First-principles data

[SevenNet-l3i5 (machine-learned potential)] LiLa2RuO6 (P21/c) (remark: not the ground state): V/N = 12.7 Å³ per atom; vs measured: volume 12.20 Å³/atom (diffraction)
[r²SCAN+SOC] RbK3N4F2 (Cm, no. 8), 10 GPa: V/N = 15.2 Å³ per atom
[r²SCAN] Ge3SiO8 (Immm, no. 71): formation enthalpy = -2.07 eV per atom
[r²SCAN] tin oxide (SnO2) (I-4, no. 82): V/N = 24.2 Å³ per atom; vs measured: SnO2 (P42/mnm): volume 11.91 Å³/atom (diffraction)
[GGA-PBEsol] Y2WMo (P4mm): near-Fermi-level density of states (DOS, window half-width ≈ 0.2 eV) = 0.939 states/eV per atom, Fermi-surface average of v_F = 3.371 10⁵ m/s, Hill shear modulus = 42.49 GPa, VRH-averaged elastic modulus E = 108.9 GPa, C11 = 208.0 GPa, C12 = 48.31 GPa
[GGA-PBEsol] TiRuCN (R-3m, no. 166): min. optical phonon freq. at Γ (imag. as negative) = -307.0 cm⁻¹
[rev-vdW-DF2] AuCuCl6 (R-3): min. optical phonon freq. at Γ (imag. as negative) = 67.76 cm⁻¹
[PET-OMat-S (machine-learned potential)] CoPd2Si6 (P-3m1) (remark: doubtful: it relaxed to a cell whose proportions differ from the given one's by over 8%): C44 = 38.86 GPa, Hill-averaged Poisson ratio = 0.369, longitudinal sound velocity v_l (polycrystalline) = 5.864 km/s, transverse acoustic velocity v_T in polycrystalline form = 2.672 km/s, θ_D^el = 363.4 K
[r²SCAN+SOC] HfV2C2 (R-3m): formation enthalpy = -0.69 eV per atom
[GGA-PBEsol] Ca-Y-Pt compound CaYPt2 (P4/mmm, no. 123), uniaxial strain ε = +1.5% along [001] (remark: without LO-TO splitting): maximum zone-center phonon frequency (no LO-TO splitting) = 230 cm⁻¹
[SOGGA11] Y2IrNi3 (R-3m): near-Fermi-level density of states (DOS, window half-width ≈ 0.2 eV) = 1.002 states/eV per atom
[OFR2] Mg-Sc-Cu compound MgScCu4 (F-43m, no. 216): formation enthalpy = -0.23 eV per atom
[OFR2] Sr-Ca-Ga compound SrCa3Ga2 (P4mm, no. 99): V/N = 30.6 Å³ per atom
[HSE] yttrium tantalum boride (YTaB4) (P6/mmm, no. 191) (remark: doubtful: it includes the strain energy of another functional's geometry): formation enthalpy = -0.82 eV per atom
[optB88-vdW] potassium iridium selenide (KIrSe2) (P-3m1, no. 164): formation enthalpy = -0.66 eV per atom
[rev-vdW-DF2] Hf3TiN4 (Pmm2) (remark: doubtful: it includes the strain energy of another functional's geometry): formation enthalpy = -2.02 eV per atom
[rMS-RPBEl] TaSbO5 (P4/nmm, no. 129): calculated lowest direct band-gap energy E_dir = 2.973 eV
[r²SCAN+D3(BJ)] WNbS3Te (P3m1, no. 156): min. optical phonon freq. at Γ (imag. as negative) = 27.19 cm⁻¹
[PBEsol+DMFT] NbCu2Al (P63/mmc): long-time d-shell moment in the paramagnet (maximum over sites) = 0.103 Bohr magnetons, largest instantaneous d-electron local moment = 1.790 Bohr magnetons, ratio of the quasiparticle effective mass to the band mass = 1.115
[G0W0+BSE] silver aluminum sulfide (AgAlS2) (P63/mmc, no. 194): index of refraction at 589 nm (excitons included) = 2.813; vs measured: AgAlS2 (chalcopyrite, I-42d): refractive index 2.3
[r²SCAN-L] Cd-Pt-Ag compound Cd2PtAg (P4/mmm, no. 123), same cell size and shape as Mg2PtAg: near-Fermi-level density of states (DOS, window half-width ≈ 0.2 eV) = 0.360 states/eV per atom
[r²SCAN+SOC] Hf-Co-Zn compound HfCoZn (Cmcm, no. 63): V/N = 14.8 Å³ per atom
[DFT-LDA] Ag7Cu (Fmmm): formation enthalpy = 0.04 eV per atom
[vdW-DF-cx] indium aluminum arsenide (InAl3As4) (Amm2, no. 38): calculated bandgap = 1.10 eV
[r²SCAN] AlBN2 (P3m1, no. 156), biaxial ε_∥ = -0.5%, (0001) plane: V/N = 8.1 Å³ per atom
[r²SCAN+D4] CdHgZn2Te3Se (Cm, no. 8) (remark: doubtful: it includes the strain energy of another functional's geometry): formation enthalpy = -0.47 eV per atom
[HSE] Ba2V2Se2OF2 (I4/mmm, no. 139) (remark: not the ground state): min. optical phonon freq. at Γ (imag. as negative) = 67.20 cm⁻¹
[GAM] lanthanum yttrium bismuth antimonide (La2Y2BiSb) (Imma, no. 74): V/N = 33.3 Å³ per atom
[MACE-MPA-0+D3(BJ) (machine-learned potential)] Mg3PBrI2 (Pm, no. 6): V/N = 30.7 Å³ per atom
[DFT-LDA] Bi2SnO5 (Cmc21): formation enthalpy = -1.39 eV per atom
[GGA-PBEsol] iron cobalt boride (Fe3CoB2) (Fmm2, no. 42): min. optical phonon freq. at Γ (imag. as negative) = 188.9 cm⁻¹
[GFN1-xTB (tight binding)] r-BN (R3m), -1% biaxial strain in the (0001) plane: V/N = 9.1 Å³ per atom; vs measured: unstrained BN (F-43m): volume 5.91 Å³/atom (diffraction)